DFT results

Compound, Space group, System, Functional, Remark, Highest optical phonon frequency at Γ [cm⁻¹], expt.
Lu2GaAlO6, R3, -, r²SCAN, without LO-TO splitting, 717, -
orthorhombic PbHgSeTe, Pmm2, -, PBEsol+D3(BJ), without LO-TO splitting, 163, -
trigonal ordered ZnS0.5Se0.5, P3m1, -1% (0001) biaxial strain, SevenNet-0 (machine-learned potential), without LO-TO splitting, 264, -
zinc-blende InP, -, +2% [111] uniaxial strain, PET-MAD-S 1.6+D3(BJ) (machine-learned potential), without LO-TO splitting, 295, "unstrained InP (zincblende, F-43m): highest zone-centre phonon = 308.2 cm⁻¹ (4.2 K, quoted from earlier work)"
TaGeSi, I4mm, -, PBE, "doubtful: differences from other cells or methods may come from unequal k-meshes, smearings or other settings; without LO-TO splitting", 290, -
tetragonal Ca2ZrHfO6, P4mm, -, MACE-MPA-0 (machine-learned potential), without LO-TO splitting, 782, -
C11b Cr2Al, I4/mmm, +1% [110] uniaxial strain, CHGNet 0.3.0 (machine-learned potential), without LO-TO splitting, 315, -
rhombohedral ordered AlAs0.5Sb0.5, R3m, -2% [11-20] uniaxial strain, r²SCAN, without LO-TO splitting, 364, -
trigonal ordered Cs0.5Li0.5I, P-3m1, -, MACE-MPA-0 (machine-learned potential), without LO-TO splitting, 214, -
MgIn2GeO6, P-6m2, -, MACE-MPA-0 (machine-learned potential), without LO-TO splitting, 731, -
cubic La2NiMnS6, Fm-3m, -, MACE-MPA-0 (machine-learned potential), without LO-TO splitting, 356, -
hcp Sc, -, -, PET-MAD-S 1.6 (machine-learned potential), without LO-TO splitting, 186, highest zone-centre phonon = 230.5 cm⁻¹ (inelastic neutron scattering)
tetragonal CdZn3SeTe3, P4/mmm, -, PET-OMat-S (machine-learned potential), without LO-TO splitting, 148, -
Ca3La3Sn2, Pmmm, -, optB88-vdW, without LO-TO splitting, 190, -
tetragonal IrPt, P4/mmm, -, r²SCAN, without LO-TO splitting, 189, -
hexagonal GaInO3, P63/mmc, -, PBEsol, without LO-TO splitting, 648, -
TaNbAs2, Imm2, "+1% biaxial strain in the (001) plane, other dimensions held", PBEsol, without LO-TO splitting, 263, -
SbTaO4, Cmmm, -, MACE-MPA-0+D3(BJ) (machine-learned potential), without LO-TO splitting, 685, -
orthorhombic LaAu, Cmcm, -1% (001) biaxial strain, PET-OMat-S (machine-learned potential), without LO-TO splitting, 116, -
MnFeCo3Pd3, P4mm, -, PET-OMat-S (machine-learned potential), without LO-TO splitting, 241, -
c-BN, -, "+2.4% strain along [110], no Poisson relaxation", non-SCC DFTB (tight binding), without LO-TO splitting, 878, "unstrained BN (zinc blende (cubic), F-43m): highest zone-centre phonon = 1056 cm⁻¹ (Raman scattering)"
tetragonal SnGeSeTe, P4mm, -, PBEsol, without LO-TO splitting, 171, -
BiTeI, -, "2D sheet, +2% in-plane biaxial strain", MACE-MPA-0 (machine-learned potential), without LO-TO splitting, 146, -
trigonal CaCd2Sb2, P-3m1, -, PBE, without LO-TO splitting, 156, -